First-principles data

With HSE06, we obtain for In4N2PAs (space group I-4) (+3% biaxial strain in the (001) plane) a calculated direct gap Eg,dir of 0.172 eV, an E_strain of 11.82 meV/atom and a mean in-plane normal stress in the tension-positive convention of 2.960 GPa.
Calculations on monoclinic HfTi2GeO8 (space group #12) with TPSS (remark: doubtful: it includes the strain energy of another functional's geometry) yield a ΔHf of -2.8 eV atom⁻¹.
With r2SCAN, we obtain for rhombohedral InAl3Sb4 (space group #160) (remark: without LO-TO splitting) a highest optical phonon frequency at Γ of 326 cm⁻¹.
Calculations on cubic Cd3GeN (space group #221) with MS2 yield a mean density of states in a window of roughly ±0.2 eV centred on EF of 0.469 states/eV per atom.
With HSE06, we obtain for rhombohedral YRbO2 (space group #166) a density of 4.403 g/cm³, an avg. NN distance rNN of 2.367 Å, a lattice parameter a of 3.507 Å, a lattice constant c of 21.93 Å and an average nearest-neighbor distance at the 2-coordinate Rb site of 2.550 Å. Experimentally, it has a = 3.48, c = 19.5 Å (α-NaFeO2 type).
With PBEsol, we obtain for CuAu-I GaAlAs2 (at 8 GPa) (remark: doubtful: two programs disagree under PBEsol) a κL along the c axis at 300 K of 32.84 W/m-K. When Al0.5Ga0.5As (alloy, F-43m) at ambient pressure is measured, the thermal conductivity is 11 W/(m K) (alloy).
With r2SCAN, we obtain for PbAl2SnO6 (space group Amm2) (remark: doubtful) a mh* (harmonic average over directions) of 1.269 m_e.
Calculations on monoclinic GaAl2InPAs3 (space group #6) with r²SCAN-L yield an atomic volume of 23 Å³ per atom.
Calculations on TaRhCoZn (space group I-4m2) (at 10 GPa) with PBEsol yield an atomic volume of 13 Å³ per atom.
Calculations on trigonal Cs2PuCl6 (space group #164) (+1.6% biaxial strain in the (11-20) plane) with PBE0 yield a calculated Eg of 3.8 eV.
Calculations on orthorhombic HfZrCoNi (space group #38) (-1% biaxial strain in the (001) plane) with PBEsol yield a mean density of states in a window of roughly ±0.2 eV centred on EF of 0.779 states/eV per atom, an average Fermi velocity of 3.067 10⁵ m/s, an E_strain of 1.378 meV/atom and a mean in-plane normal stress in the tension-positive convention of -1.466 GPa.
Calculations on CO2 (space group P42/mnm) (at 6 GPa) with SevenNet-0+D3(BJ) (machine-learned potential) (remark: without LO-TO splitting) yield a highest optical phonon frequency at Γ of 2350 cm⁻¹. Measurements on CO2 (alpha-CO2 (cubic), Pa-3) find a highest zone-centre phonon of 2344 cm⁻¹ (film, 65 K, infrared transmission spectroscopy).
With WC, we obtain for rhombohedral PbCaS2 (space group #166) a B0 of 61 GPa.
Calculations on WPd2 (space group Immm) (+3% biaxial strain in the (001) plane, other dimensions held) with HSEsol (remark: without LO-TO splitting) yield a highest optical phonon frequency at Γ of 220 cm⁻¹.
With HSE06, we obtain for trigonal Si3GeSn2 (space group #156) (-2.25% biaxial strain in the (0001) plane, other dimensions held) a calculated direct gap Eg,dir of 0.706 eV, an E_strain of 14.62 meV/atom and a mean in-plane normal stress in the tension-positive convention of -4.441 GPa.
With MS0, we obtain for cubic MgHfIrAl (space group #216) a mean density of states in a window of roughly ±0.2 eV centred on EF of 0.191 states/eV per atom and an average Fermi velocity of 3.146 10⁵ m/s.
Calculations on SrTaO3 (space group Imma) with GAM yield a mean density of states in a window of roughly ±0.4 eV centred on EF of 0.261 states/eV per atom.
Calculations on monoclinic Ag2LuGaSe2Te2 (space group #5) with PET-MAD-S 1.6 (machine-learned potential) yield an atomic volume of 30 Å³ per atom.
With HSE06+D3(BJ), we obtain for triclinic CuC2N2Se2 (space group #2) a total magnetic moment per atom of 0.1 μ_B/atom.
Calculations on orthorhombic MgZnHg2SeTe3 (space group #25) with HSE06 yield a ΔHf of -0.6 eV atom⁻¹.
With r2SCAN, we obtain for Zn2SnTe2Se2 (space group P2) a ΔHf of -0.5 eV atom⁻¹.
With r2SCAN, we obtain for rutile HfO2 (space group P42/mnm) (-1% biaxial strain in the (001) plane) an atomic volume of 12 Å³ per atom. Experiment gives unstrained HfO2 (P21/c) a volume of 11.53 Å³/atom (diffraction).
With PBEsol, we obtain for Ba2CoO3 (space group Immm) an atomic volume of 16 Å³ per atom.
With B3LYP, we obtain for tetragonal Sc2InN3 (space group #139) a calculated Eg of 2.0 eV.